DFT results

crystal & symmetry & case & measured & method & remark & result \\
\hline
Co₂NiAl & #123 & -2% uniaxial strain along [110] & - & mBEEF & - & V/N 11.0 Å³/atom \\
ordered Mg₀.₇₅Zn₀.₂₅S₀.₂₅Te₀.₇₅ & #160 & - & - & PBEsol & without LO-TO splitting & highest optical phonon frequency at Γ 297 cm⁻¹ \\
HfSn3S3Se5 & P3m1 & - & - & HSE06+D3(BJ) & without LO-TO splitting & highest optical phonon frequency at Γ 342 cm⁻¹ \\
ZrSnO₄ & #65 & at 8 GPa & - & r2SCAN & without LO-TO splitting & highest optical phonon frequency at Γ 808 cm⁻¹ \\
ordered Ge₀.₂₅Si₀.₇₅ & #115 & +1.5% shear strain between [100] and [001] & - & MN15 & - & theoretical min. direct gap 2.364 eV \\
ordered Hg₀.₂₅Zn₀.₇₅S₀.₂₅Te₀.₇₅ & #156 & +0.8% biaxial strain in the (10-10) plane & - & MACE-MPA-0 (machine-learned potential) & - & V/N 29.4 Å³/atom \\
ScSbO₄ & #65 & -1.6% uniaxial strain along [010] & - & RS-DDH & - & theoretical energy band gap 3.83 eV \\
RaSrSe2 & R-3m & - & - & HSE06 & - & enthalpy of formation -2.17 eV/atom \\
BaAgCl6 & R-3m & - & - & r2SCAN & - & enthalpy of formation -1.21 eV/atom \\
AgAlSe₂ & #156 & +1.5% uniaxial strain along [1-100] & unstrained AgAlSe2 (I-42d): band gap = 2.7 eV (powder, diffuse reflectance) & HSE06 & - & theoretical energy band gap 1.86 eV \\
FeRuPt₄ & #65 & - & - & PBEsol & - & magnetic moment per atom 0.62 μB/atom \\
Ba2AuAs & R3m & - & - & LDA & - & V/N 34.9 Å³/atom \\
YCO3F & P-62m & - & - & PBEsol & - & mean electronic dielectric constant ε∞ 3.317; direction-averaged n(0) 1.821; birefringence (ne − no) 0.124 \\
Na2Ag2Cl3Br & P4/mmm & - & - & PET-MAD-S 1.6 (machine-learned potential) & - & V/N 22.7 Å³/atom \\
Ag₂Au & #139 & +3% biaxial strain in the (001) plane, other dimensions held & - & PBEsol & - & average DOS within approximately ±0.2 eV of the Fermi level 0.286 states/eV per atom; avg. Fermi velocity vF 11.56 10⁵ m/s; E(ε) − E(0) 24.05 meV atom⁻¹; average in-plane stress (tensile positive) 6.945 GPa \\
InAlGaP₂Sb & #8 & - & - & PET-OMat-S (machine-learned potential) & - & enthalpy of formation -0.22 eV/atom \\